Computed values

[r2SCAN] ordered Zr0.5Ti0.5Pd, (110) slab, film thickness ~13 Å, plane indexed on the ordered lattice, Pt replacing the outermost Pd atoms: work function φ = 3.9 eV
[PBEsol] BaMnPF (space group P4/nmm), (100) surface, 3.9 Å film: surface energy = 0.9 J/m²
[vdW-DF2] Sr3Al2Hf3O12 (space group R3, no. 146), neutral interstitial oxygen (O_i), 40-atom supercell, elemental reference states (remark: doubtful: it includes the strain energy of another functional's geometry): formation energy E_f = 0.3 eV
[HSE06] RbBeCl3 (space group C2/m, no. 12), substitutional fluorine impurity at the chlorine site (F_Cl) (4-fold site), sublattice concentration 1/18: substitution energy E_sub = -2.2 eV
[HSEsol] Nb3Cu (space group Pm-3n): density of electronic states g(E) within roughly 0.4 eV on either side of the Fermi level = 0.977 states/eV per atom
[PBEsol] FrCuO2 (space group Cmcm): lowest optical phonon frequency at Γ (imaginary shown as negative) = 44.53 cm-1
[optB88-vdW] IrRh3 (space group Pm-3m), (111) surface, 4.4 Å film: calculated bandgap energy = 0.0 eV
[PBEsol] FeIr3Zn2 (space group Cmmm, no. 65), neutral missing zinc atom (V_Zn) (site 1 of 3), 36-atom supercell, elemental reference states: formation energy E_f = 2.3 eV
[PET-OMAD-S (machine-learned potential)] MgSnPAs (space group I212121, no. 24), substitutional gallium impurity at the tin site (Ga_Sn), sublattice concentration 1/8: substitution energy E_sub = 0.0 eV
[PBEsol] Ir2CuZn3 (space group P2/m, no. 10) (remark: doubtful: it relaxed to a cell whose proportions differ from the given one's by over 8%): Debye temperature ΘD from the average sound velocity = 330.8 K
[rev-vdW-DF2] (001)-oriented InSn surface (space group Pmmn, no. 59), thickness t = 13.4 Å: calculated bandgap energy = 0.0 eV; vs experiment: bulk InSn (phase not stated): band gap = 0 eV (a metal, no gap)
[SevenNet-l3i5 (machine-learned potential)] (110)-oriented Ru2Co2CuAl5 surface (space group P4/mmm, no. 123), thickness t = 8.4 Å: surface energy = 1.8 J/m²
[HSEsol] (010)-oriented CdSnO3 surface (space group P21/m, no. 11), thickness t = 8.1 Å: calculated bandgap energy = 2.2 eV; vs experiment: bulk CdSnO3 (Pnma): optical gap = 3.0 eV (at an unstated temperature)
[HSE06] MgHg2Se2S (space group P1): formation energy = -0.7 eV/atom
[HSE06] Sr-åkermanite (Sr2MgSi2O7) (space group P-421m), Lu substituting for Sr, 1 in 8: calculated max. energy gap near EF = 5.989 eV, calculated energy of the lowest unoccupied state relative to the highest occupied state = 0.000 eV; vs experiment: undoped Sr2MgSi2O7 (P-421m): optical gap = 7.0 eV (roughly, between 10 K and room temperature, from the excitation spectra of Eu²⁺)
[HSE06+D3] ordered WS1.5Se0.5 (space group Pc, no. 7), freestanding sheet, layer number N = 1 (remark: doubtful): electron affinity χ = 3.3 eV
[PBEsol] Sc5Bi3S (space group P63/mcm, no. 193): elastic tensor component C33 = 126.1 GPa, elastic tensor component C44 = 40.79 GPa, isotropic Poisson ratio (VRH) = 0.256
[PBEsol] Pt2CoNi3Cu2Ru8 (space group I4mm, no. 107): formation energy = 0.2 eV/atom
[HSE06] Ti2IrRhCo2Al2 (space group P-4m2, no. 115), substitutional iron impurity at the cobalt site (Fe_Co) (site 1 of 2), sublattice concentration 1/8 (remark: doubtful: it includes the strain energy of another functional's geometry): substitution energy E_sub = 1.2 eV
[PBEsol+D3(BJ)] Sr (space group Im-3m), (111) surface, 13.5 Å film: work function φ = 2.5 eV; vs experiment: Sr (Fm-3m): work function = 2.74 eV (approximate, photoelectric threshold)
[r2SCAN] Hf2CSi (space group P63/mmc, no. 194), neutral interstitial hafnium (Hf_i), 32-atom supercell, elemental reference states (remark: doubtful: it includes the strain energy of another functional's geometry): formation energy E_f = 2.1 eV
[optB86b-vdW] (100)-oriented ZrCoBC surface (space group P4/nmm, no. 129), thickness t = 10.1 Å (remark: doubtful: it includes the strain energy of another functional's geometry): surface energy = 3.2 J/m²
[r2SCAN] (100)-oriented SrPdRuGe2 surface (space group I-4m2, no. 119), thickness t = 8.4 Å: average nearest-neighbour interatomic distance = 2.542 angstrom, distance between the top and bottom atomic planes of the slab = 7.162 angstrom, shortest interatomic distance = 2.332 angstrom
[PBEsol] (110)-oriented NbRu5Al4 surface (space group P4/mmm, no. 123), thickness t = 4.3 Å: work function φ = 4.7 eV
[HSE06] (11-20)-oriented ordered BaS0.25Se0.75 surface (space group R-3m, no. 166), thickness t = 4.6 Å: ionization energy = 4.7 eV
[rev-vdW-DF2] Al2InGaSe2S2 (space group Cm) (remark: doubtful): CBM effective mass = 0.52 m0
[PET-MAD-S 1.6+D3(BJ) (machine-learned potential)] AgCuHgGeTe4 (space group I-4), neutral Ag vacancy, 32-atom cell, from the pure elements: formation energy E_f = 0.3 eV
[r2SCAN] Sr3CaIrO6 (space group R-3c, no. 167), substitutional chlorine impurity at the oxygen site (Cl_O), sublattice concentration 1/24: total magnetic moment per cell = 3 μ_B, highest spin magnetic moment among all atomic sites = 0.525 μ_B
[HSE06] HfTi2NbN4 (space group P4mm), Fe substituting for Ti (site 1 of 2), 1 in 8 (remark: doubtful: it includes the strain energy of another functional's geometry): substitution energy E_sub = 3.1 eV
[r2SCAN] (010)-oriented VCr2 surface (space group Cmcm, no. 63), thickness t = 12.2 Å: average nearest-neighbour interatomic distance = 2.412 angstrom, distance between the top and bottom atomic planes of the slab = 10.15 angstrom, shortest interatomic distance = 2.336 angstrom
[HSE06] Sn2Sb2Te5 (space group P-3m1, no. 164), substitutional germanium impurity at the antimony site (Ge_Sb), sublattice concentration 1/8: calculated max. energy gap near EF = 0.431 eV, calculated energy of the lowest unoccupied state relative to the highest occupied state = 0.000 eV
[PBEsol] Mg2Cd3Se2Te3 (space group I-4m2), (100) surface, 6.7 Å film: electron affinity χ = 3.9 eV